Calculated properties

formula	space group	system	functional	remark	result	measured
tetragonal HfTiGe2O8	I-4	-	PBEsol	-	mean electronic relative permittivity 5.684; long-wavelength refractive index (mean over directions) 2.384; birefringence (extraordinary less ordinary index) -0.099	-
trigonal In2Ga5AlP8	P3m1	-	PBEsol	without LO-TO splitting	highest zone-center phonon 444 cm⁻¹	-
tetragonal YMnIr2Al	I-4m2	-	r2SCAN	not the ground state	magnetic moment 0.79 μB per atom	-
cubic NiAlGe	F-43m	uniaxially strained by +0.8% along [110]	HSE06	without LO-TO splitting	highest zone-center phonon 293 cm⁻¹	-
cubic Ca3InN	Pm-3m	-	HSE06	-	volume 24.1 Å³ per atom	-
rhombohedral lanthana (La2O3)	R-3	-	HSE06	-	calculated band gap 4.95 eV	La2O3 (P-3m1): band gap 6.0 eV (approximate)
KH	P63/mmc	-	PBEsol	without LO-TO splitting	highest zone-center phonon 815 cm⁻¹	-
orthorhombic ordered Ge0.5Si0.5O2	Cmmm	applied [001]–[100] shear of +3%	r2SCAN	-	mean distance to the nearest neighbour 1.800 Å; shortest distance from Si to its first shell of neighbours 1.794 Å; longest distance from Si to its first shell of neighbours 1.795 Å	-
tetragonal gallium(III) nitride (GaN)	P4_2/mnm	-	Tersoff (force field)	-	volume 12.2 Å³ per atom	GaN (P63mc): volume 11.52 Å³/atom (diffraction)
orthorhombic CdHg2S3	Imm2	at the lattice parameters of MgHg2S3	r2SCAN	-	mean distance to the nearest neighbour 2.518 Å; mean distance from the Cd site to its 4 nearest neighbours 2.511 Å	-
trigonal In2AlN3	P3m1	-3% (0001) biaxial strain, out-of-plane dimension fixed	r2SCAN	-	energy relative to the unstrained cell 30.90 meV/atom; mean in-plane stress, positive in tension -12.39 GPa	-
monoclinic HfTa2Nb2	C2/m	at the lattice parameters of TiTa2Nb2	HSE06	-	calculated band gap 0.00 eV	-
HfRuCuSi2	I-4m2	-	r2SCAN	-	lattice constant a 3.745 Å; lattice constant c 10.35 Å; density 9.139 g/cm³; mean distance to the nearest neighbour 2.440 Å; shortest distance from Hf to its first shell of neighbours 2.886 Å; longest distance from Hf to its first shell of neighbours 3.193 Å	-
trigonal Pd9Al2Cd	P-3m1	-	HSE06	-	volume 15.0 Å³ per atom	-
hexagonal ordered BCl1.5I1.5	P-6	P = 1.5 GPa	r2SCAN+D3(BJ)	-	volume 30.1 Å³ per atom	-
tetragonal strontium chromate (SrCrO4)	I4_1/amd	at the lattice parameters of CaCrO4	HSE06	-	calculated band gap 3.71 eV	unstrained SrCrO4 (P21/c): band gap 2.44 eV (powder, UV-visible diffuse reflectance)
cubic TiV4W	F-43m	-	HSE06	doubtful: the cell's symmetry or starting geometry may have kept it from a lower structure	density of states within about 0.2 eV of the Fermi level 1.298 states/eV per atom	-
LuScIn4S8	C2/m	-	PET-OMAD-S (machine-learned potential)	-	volume 23.6 Å³ per atom	-
BeZn4S4Te	R3m	-1.2% uniaxial strain along [11-20]	r2SCAN	-	lowest optical phonon at the zone centre (negative if imaginary) 37.63 cm⁻¹	-
L12 TiIr3	-	-	PET-OMAD-S (machine-learned potential)	-	shear modulus (Hill average) 182.4 GPa; Young's modulus (Hill average) 453.9 GPa; elastic constant C11 467.8 GPa; elastic constant C12 209.2 GPa; elastic constant C44 229.8 GPa; Poisson's ratio (Hill average) 0.244	-
trigonal Li2HfP2	P-3m1	-	HSE06	-	lowest optical phonon at the zone centre (negative if imaginary) 148.2 cm⁻¹	-
K3RbCdAs2	R3m	-	r2SCAN+D3(BJ)-ATM	-	lowest optical phonon at the zone centre (negative if imaginary) 36.01 cm⁻¹	-
cinnabar (mercuric sulfide)	P3_221	+1.6% isotropic strain within the (11-20) plane	HSE06+D3(BJ)	-	calculated smallest direct gap 2.258 eV; energy relative to the unstrained cell 2.023 meV/atom; mean in-plane stress, positive in tension 0.870 GPa	unstrained HgS (hexagonal, P3121): band gap 2.0 eV (300 K)
orthorhombic CdHg2SSe2	Cmc2_1	-	Stillinger-Weber (force field)	-	volume 27.0 Å³ per atom	-
trigonal K2PbSnBi2	P3m1	-	r2SCAN	without LO-TO splitting	highest zone-center phonon 148 cm⁻¹	-
Ca3Pd6SnPb2	Immm	-	r2SCAN	-	density of states within about 0.4 eV of the Fermi level 0.454 states/eV per atom; highest zone-centre vibration of the computed cell 218.6 cm⁻¹; energy of mixing from CaPd2Sn and CaPd2Pb in the R-3m structure 0.083 meV/atom	-
L12 TiPd3	-	-	HISS	without LO-TO splitting	highest zone-center phonon 224 cm⁻¹	-
LiO	C2/m	-3.6% uniaxial strain along [010], other dimensions held	PET-OMat-S+D3(BJ) (machine-learned potential)	-	energy relative to the unstrained cell 4.935 meV/atom; uniaxial stress, positive in tension -5.049 GPa	-
cubic Co3NiMn4	Im-3m	-	LDA	-	volume 10.8 Å³ per atom	-
monoclinic Ca5B3O9F	Cm	uniaxially strained by +0.75% along [010]	MACE-MPA-0 (machine-learned potential)	-	volume 13.0 Å³ per atom	unstrained Ca5B3O9F (Cm): volume 12.59 Å³/atom (diffraction)
trigonal LiZrSe2	P-3m1	-	HSE06	without LO-TO splitting	highest zone-center phonon 324 cm⁻¹	-
cubic TiPdPtIn	F-43m	-	PBEsol	-	formation energy -0.66 eV per atom	-